Calculated properties

[vdW-DF2] orthorhombic TaTiCSi (space group Pmm2): electronic DOS in a window of about ±0.2 eV centered on the Fermi energy = 0.556 states/eV per atom
[DFT (r2SCAN)] cubic Co3ScC (space group Pm-3m): compression modulus = 231 GPa
[TM] Ta2TiSi3C6 (space group P3m1), +3.6% shear strain between [0001] and [11-20]: electronic DOS in a window of about ±0.4 eV centered on the Fermi energy = 0.306 states/eV per atom, strain-induced change in total energy = 1.990 meV/atom, τ_shear = 1.406 GPa
[hybrid DFT (HSE06)] orthorhombic BiAg4K2As (space group Pmm2): V/N = 29 Å³/atom
[TM] monoclinic In6As2PSb3 (space group C2/m): electronic DOS in a window of about ±0.4 eV centered on the Fermi energy = 0.456 states/eV per atom
[hybrid DFT (HSE06)] monoclinic Ga2AlZr6N3 (space group C2/m): electronic DOS in a window of about ±0.4 eV centered on the Fermi energy = 0.301 states/eV per atom
[Stillinger-Weber (force field)] tetragonal Zn4HgTe5 (space group I-4m2), at 4 GPa: lowest ω_opt(Γ) (< 0 if imaginary) = 41.05 cm-1
[DFT (r2SCAN)] monoclinic SnLiCsBr4Cl2 (space group C2): V/N = 36 Å³/atom
[MACE-MPA-0 (machine-learned potential)] Au5Se (space group P-62m): E_form = 0.2 eV/atom
[DFT (r2SCAN)] orthorhombic Bi2O2S (space group Pnnm), at 16 GPa: ε∞ (isotropic average) = 9.835, polarization-averaged long-wavelength refractive index = 3.136
[DFT (r2SCAN)] tetragonal ReRb3O4 (space group I-42m), with the lattice vectors of Cs3ReO4 (remark: without LO-TO splitting): maximum zone-center phonon frequency (no LO-TO splitting) = 830 cm-1
[GFN1-xTB (tight binding)] rhombohedral Zr3S2Se4 (space group R3), at 1 GPa (remark: doubtful: it relaxed to a cell whose proportions differ from the given one's by over 8%): V/N = 23 Å³/atom
[DFT (r2SCAN)] monoclinic ZnAuLu2 (space group Pm): V/N = 22 Å³/atom
[MACE-MPA-0 (machine-learned potential)] tetragonal Ba2RbSbO (space group P4/mmm): compression modulus = 38 GPa
[DFT (r2SCAN)] monoclinic Ga4CaSr5As8 (space group C2): reciprocal of the direction-averaged inverse hole effective mass = 0.264 m_e, maximum phonon frequency at Γ (simulation cell) = 244.3 cm-1, energy of mixing ΔE_mix (reference states: Ca3Ga2As4 and Sr3Ga2As4, both in space group C2/c) = -7.409 meV/atom
[hybrid DFT (HSE06)] cubic PtSi2 (space group Fm-3m): V/N = 16 Å³/atom
[WC] orthorhombic Al2BiLaO6 (space group Imm2), +3% [100] uniaxial strain: calculated band gap = 3.5 eV
[PET-OMat-S (machine-learned potential)] rhombohedral LuKO2 (space group R3m): Voigt–Reuss–Hill shear modulus = 39.51 GPa, Young's modulus (Voigt–Reuss–Hill average) = 102.4 GPa, second-order elastic constant C11 = 204.6 GPa, second-order elastic constant C12 = 54.26 GPa, second-order elastic constant C13 = 19.46 GPa, second-order elastic constant C33 = 165.8 GPa
[PET-MAD-S 1.6 (machine-learned potential)] orthorhombic Ta2NbHfGe2 (space group Cmcm), at 2.5 GPa (remark: without LO-TO splitting): maximum zone-center phonon frequency (no LO-TO splitting) = 269 cm-1
[DFT (r2SCAN)] tetragonal Hf2Ge (space group I4/mcm): 300 K lattice-scattering resistivity in the basal plane = 35.41 μΩ-cm, 300 K lattice-scattering resistivity along c = 13.43 μΩ-cm, electron-phonon interaction constant lambda = 0.290, electronic mean free path at room temperature = 9.464 nm; vs measured: resistivity = 40 μΩ cm (polycrystal, 293 K, four-probe)
[DFT (PBEsol)] rhombohedral ZnCdS2 (space group R3m), uniaxial [0001] strain of -2.4%, laterally clamped (remark: without LO-TO splitting): maximum zone-center phonon frequency (no LO-TO splitting) = 339 cm-1
[WC] rhombohedral BiAuS2 (space group R-3m): lowest ω_opt(Γ) (< 0 if imaginary) = 42.31 cm-1
[DFT (r2SCAN)] rhombohedral AlGa2B2P5 (space group R3m): volumetric mass density = 3.390 g/cm³, average nearest-neighbor distance = 2.139 angstrom, lattice parameter along the a axis = 3.604 angstrom, lattice parameter c = 44.80 angstrom, average distance from the P site to its first coordination shell = 2.213 angstrom
[PET-MAD-S 1.6 (machine-learned potential)] rhombohedral Sn4SSeTe2 (space group R-3m), with the lattice vectors of Pb4SSeTe2 (remark: without LO-TO splitting): maximum zone-center phonon frequency (no LO-TO splitting) = 177 cm-1